DFT results

- triclinic SrCaPd₂CuGe₃ (space group P1): DFT (PBEsol) mean atomic volume 20 Å3/atom
- tetragonal Zr₂Cu (space group I4/mmm): PET-MAD-S 1.6 (machine-learned potential) mean atomic volume 19 Å3/atom; vs measured: volume 19.33 Å³/atom (diffraction)
- YAgSeTe (space group C2/m): r²SCAN+D3(BJ) mean atomic volume 27 Å3/atom
- tetragonal Cr₂Ru₄BeSn (space group P4/mmm): DFT (PBEsol) mean atomic volume 13 Å3/atom
- orthorhombic Zr₂NiPt (space group Pmc2₁): DFT (PBEsol) mean atomic volume 18 Å3/atom
- orthorhombic TiWGe₂Si₂ (space group F222): DFT (r2SCAN) mean atomic volume 15 Å3/atom
- LaAlO3 (space group P21/m): DFT (r2SCAN) mean atomic volume 14 Å3/atom; vs measured: LaAlO3 (Pm-3m): volume 11.11 Å³/atom (diffraction)
- Cd3HgSe4 (space group Cm): hybrid DFT (HSE06) mean atomic volume 29 Å3/atom
- trigonal Li₂PtBr₆ (space group P-31m): rVV10 mean atomic volume 26 Å3/atom
- orthorhombic PdPS (space group Pbcn): HSE06+D3 mean atomic volume 18 Å3/atom
- monoclinic La₄Pd₂Ag₅ (space group P2/m): DFT (PBEsol) mean atomic volume 24 Å3/atom
- orthorhombic Ca₂CdAs₂ (space group Cmc2₁): DFT (PBEsol) mean atomic volume 25 Å3/atom; vs measured: volume 25.44 Å³/atom (296 K, diffraction)
- Ba2DySbO6 (space group Fm-3m): MS1 mean atomic volume 15 Å3/atom; vs measured: volume 14.98 Å³/atom (diffraction)
- cubic Ga₄Bi₃Sb (space group P-43m): DFT-LDA mean atomic volume 30 Å3/atom
- Ti₂AlN MAX phase: MACE-MPA-0 (machine-learned potential) mean atomic volume 13 Å3/atom
- hexagonal NaBC (space group P6₃/mmc): DFT (r2SCAN) mean atomic volume 9 Å3/atom